{"compound": "InTaS2", "space_group": "No. 187", "method": "r2SCAN, quasi-harmonic to first order", "αV/3 at room temperature (r2SCAN) [ppm/K]": 15.7, "average linear thermal expansion coefficient from 300 to 1000 K calculated with r2SCAN [ppm/K]": 16.7, "Grüneisen γ (300 K, r²SCAN)": 1.42, "r2SCAN thermal pressure coefficient at room temperature [MPa/K]": 2.54}
{"compound": "monoclinic AlNbO4", "space_group": "C2/m", "method": "r2SCAN, quasi-harmonic to first order", "αV/3 at room temperature (r2SCAN) [ppm/K]": 3.5, "average linear thermal expansion coefficient from 300 to 1000 K calculated with r2SCAN [ppm/K]": 4.9, "Grüneisen γ (300 K, r²SCAN)": 0.79, "r2SCAN thermal pressure coefficient at room temperature [MPa/K]": 1.95}
{"compound": "Ag2Au3", "space_group": "No. 83", "method": "r2SCAN, quasi-harmonic to first order", "αV/3 at room temperature (r2SCAN) [ppm/K]": 18.2, "Grüneisen γ (300 K, r²SCAN)": 3.01, "r2SCAN thermal pressure coefficient at room temperature [MPa/K]": 7.05}
{"compound": "gamma-MoC", "method": "r2SCAN, quasi-harmonic to first order", "αV/3 at room temperature (r2SCAN) [ppm/K]": 4.0, "average linear thermal expansion coefficient from 300 to 1000 K calculated with r2SCAN [ppm/K]": 5.3, "Grüneisen γ (300 K, r²SCAN)": 1.52, "r2SCAN thermal pressure coefficient at room temperature [MPa/K]": 4.27, "αa (300 K, r2SCAN) [ppm/K]": 4.2, "r2SCAN lattice thermal expansion coefficient (1/b)(db/dT) at room temperature [ppm/K]": 4.2, "measured": "MoC (hexagonal): linear thermal expansion coefficient = 5.76 10⁻⁶/K; MoC (phase not stated): linear thermal expansion coefficient = 5.95 10⁻⁶/K (273 to 1073 K)"}
{"compound": "full-Heusler ScPd2Sn", "method": "r2SCAN+rVV10, quasi-harmonic to first order", "αV/3 at room temperature (r2SCAN) [ppm/K]": 15.4, "average linear thermal expansion coefficient from 300 to 1000 K calculated with r2SCAN [ppm/K]": 15.8, "Grüneisen γ (300 K, r²SCAN)": 2.78, "r2SCAN thermal pressure coefficient at room temperature [MPa/K]": 6.48}
{"compound": "rock-salt TiC", "space_group": "No. 225", "method": "r2SCAN, quasi-harmonic to first order", "αV/3 at room temperature (r2SCAN) [ppm/K]": 5.9, "average linear thermal expansion coefficient from 300 to 1000 K calculated with r2SCAN [ppm/K]": 7.5, "Grüneisen γ (300 K, r²SCAN)": 1.62, "r2SCAN thermal pressure coefficient at room temperature [MPa/K]": 4.53, "measured": "linear thermal expansion coefficient = 7.4 10⁻⁶/K (mean value)"}
{"compound": "La6MoO12", "space_group": "No. 148", "method": "r2SCAN, quasi-harmonic to first order", "αV/3 at room temperature (r2SCAN) [ppm/K]": 9.7, "average linear thermal expansion coefficient from 300 to 1000 K calculated with r2SCAN [ppm/K]": 10.6, "Grüneisen γ (300 K, r²SCAN)": 1.72, "r2SCAN thermal pressure coefficient at room temperature [MPa/K]": 3.72}
{"compound": "ordered MnSb0.75As0.25", "space_group": "No. 187", "method": "r2SCAN, quasi-harmonic to first order", "αV/3 at room temperature (r2SCAN) [ppm/K]": 19.7, "Grüneisen γ (300 K, r²SCAN)": 1.59, "r2SCAN thermal pressure coefficient at room temperature [MPa/K]": 3.08}
{"compound": "NiSi2", "space_group": "No. 225", "method": "r2SCAN, quasi-harmonic to first order", "αV/3 at room temperature (r2SCAN) [ppm/K]": 9.9, "average linear thermal expansion coefficient from 300 to 1000 K calculated with r2SCAN [ppm/K]": 11.1, "Grüneisen γ (300 K, r²SCAN)": 1.72, "r2SCAN thermal pressure coefficient at room temperature [MPa/K]": 4.68, "measured": "linear thermal expansion coefficient = 12.06 10⁻⁶/K"}
{"compound": "Mn3Co3Ga2", "space_group": "R3m", "method": "r2SCAN, quasi-harmonic to first order", "αV/3 at room temperature (r2SCAN) [ppm/K]": 12.1, "average linear thermal expansion coefficient from 300 to 1000 K calculated with r2SCAN [ppm/K]": 13.0, "Grüneisen γ (300 K, r²SCAN)": 1.62, "r2SCAN thermal pressure coefficient at room temperature [MPa/K]": 5.08}
{"compound": "ordered PbTe0.5Se0.5", "space_group": "No. 166", "method": "r2SCAN, quasi-harmonic to first order", "αV/3 at room temperature (r2SCAN) [ppm/K]": 26.3, "Grüneisen γ (300 K, r²SCAN)": 2.84, "r2SCAN thermal pressure coefficient at room temperature [MPa/K]": 3.61}
{"compound": "C15 CaNi2", "space_group": "No. 227", "method": "r2SCAN, quasi-harmonic to first order", "αV/3 at room temperature (r2SCAN) [ppm/K]": 14.8, "average linear thermal expansion coefficient from 300 to 1000 K calculated with r2SCAN [ppm/K]": 15.4, "Grüneisen γ (300 K, r²SCAN)": 1.63, "r2SCAN thermal pressure coefficient at room temperature [MPa/K]": 4.30}
{"compound": "NaNbO2", "space_group": "No. 194", "method": "r2SCAN+rVV10, quasi-harmonic to first order", "αV/3 at room temperature (r2SCAN) [ppm/K]": 8.9, "average linear thermal expansion coefficient from 300 to 1000 K calculated with r2SCAN [ppm/K]": 10.5, "Grüneisen γ (300 K, r²SCAN)": 1.43, "r2SCAN thermal pressure coefficient at room temperature [MPa/K]": 4.19, "αa (300 K, r2SCAN) [ppm/K]": 6.5, "r2SCAN lattice thermal expansion coefficient (1/b)(db/dT) at room temperature [ppm/K]": 6.5}
{"compound": "Mg2SiO4", "space_group": "No. 227", "method": "r2SCAN, quasi-harmonic to first order", "αV/3 at room temperature (r2SCAN) [ppm/K]": 6.6, "average linear thermal expansion coefficient from 300 to 1000 K calculated with r2SCAN [ppm/K]": 8.6, "Grüneisen γ (300 K, r²SCAN)": 1.27, "r2SCAN thermal pressure coefficient at room temperature [MPa/K]": 3.67, "measured": "linear thermal expansion coefficient = 10.2 10⁻⁶/K (293 to 973 K, X-ray powder diffraction), Grüneisen parameter = 1.2 (spinel, from thermochemical data)"}
{"compound": "Ga2SiO5", "space_group": "Pnnm", "method": "r2SCAN, quasi-harmonic to first order", "αV/3 at room temperature (r2SCAN) [ppm/K]": 7.5, "average linear thermal expansion coefficient from 300 to 1000 K calculated with r2SCAN [ppm/K]": 8.9, "Grüneisen γ (300 K, r²SCAN)": 1.27, "r2SCAN thermal pressure coefficient at room temperature [MPa/K]": 3.04}
{"compound": "LaMn4Si2", "space_group": "No. 65", "method": "r2SCAN, quasi-harmonic to first order", "αV/3 at room temperature (r2SCAN) [ppm/K]": 9.4, "average linear thermal expansion coefficient from 300 to 1000 K calculated with r2SCAN [ppm/K]": 9.3, "Grüneisen γ (300 K, r²SCAN)": 0.97, "r2SCAN thermal pressure coefficient at room temperature [MPa/K]": 2.15}